HfZr2S4Se2 (P3m1), La dopant on a Hf site (La(Hf)), substituted fraction x = 1/4 by HSE06+D3(BJ) (remark: doubtful) => calculated widest gap near the Fermi level 1.211 eV, net spin moment of the cell 0.000 μB, largest spin moment on one atom 0.000 μB
Mg3Zn3S5Se (P1) by HSE06 hybrid DFT => volume 22 Å³/atom
Sr2Ag2TeSBr2 (Imma) by HSE06 hybrid DFT => density 5.455 g/cm³, mean distance to the nearest neighbour 2.905 Å, lattice constant a 6.730 Å, lattice constant b 6.774 Å, lattice constant c 18.98 Å, mean distance from Te to its 4 nearest neighbours 2.939 Å
C15 TiCo2 (Fd-3m), Hf dopant on a Ti site (Hf(Ti)), substituted fraction x = 1/8 by optB88-vdW => density of states within about 0.4 eV of the Fermi level 1.402 states/eV per atom
Ba4N2ClI (C2/m) by DFT (PBEsol) (remark: doubtful: it relaxed to a cell whose proportions differ from the given one's by over 8%) => volume 29 Å³/atom
LiO(001) slab (Pnma), slab thickness = 9.2 Å by HISS => ionization energy 5.7 eV
SrMn2F6(010) slab (C2/m), slab thickness = 4.1 Å by HSEsol (remark: not the ground state) => calculated band gap 4.6 eV
Cs2PbF2Cl2 (I4/mmm), (100) surface, 9.7 Å film by r²SCAN+SOC (remark: doubtful: it includes the strain energy of another functional's geometry) => surface energy 0.2 J/m2
hexagonal PdTe, Nb dopant on a Pd site (Nb(Pd)), substituted fraction x = 1/16 by HSE06 hybrid DFT => density of states within about 0.4 eV of the Fermi level 0.482 states/eV per atom
RaCd2P2(11-20) slab (P-3m1), slab thickness = 11.0 Å by r²SCAN+SOC => electron affinity 3.1 eV
ilmenite CdSnO3 (R-3), Bi dopant on a Sn site (Bi(Sn)), substituted fraction x = 1/8 by DFT (PBEsol) (remark: doubtful) => net spin moment of the cell 0.481 μB, largest spin moment on one atom 0.068 μB
NbB (I41/amd) by HSE12s => calculated band gap 0.0 eV; vs experiment: NbB (Cmcm): band gap = 0 eV (a metal, no gap)
Sc3GaAl2N6 (Pm), neutral N vacancy (site 6 of 6), 24-atom cell, from the pure elements by r²SCAN+SOC => defect formation energy 3.9 eV
CuP4, (010) thin film, thickness ~7 Å, Sb replacing the outermost P atoms by DFT (PBEsol) => density of states within about 0.2 eV of the Fermi level 0.398 states/eV per atom
SiSTe (P-1), Al dopant on a Si site (Al(Si)), substituted fraction x = 1/12 by vdW-DF-cx (remark: doubtful: it includes the strain energy of another functional's geometry) => substitution energy -0.5 eV
CrAs2 (Cmc21) by PET-OMat-S (machine-learned potential) => shear modulus (Hill average) 67.33 GPa, Young's modulus (Hill average) 170.9 GPa, Poisson's ratio (Hill average) 0.269, longitudinal speed of sound in a polycrystal 5.429 km/s, transverse speed of sound in a polycrystal 3.051 km/s, elastic Debye temperature 405.9 K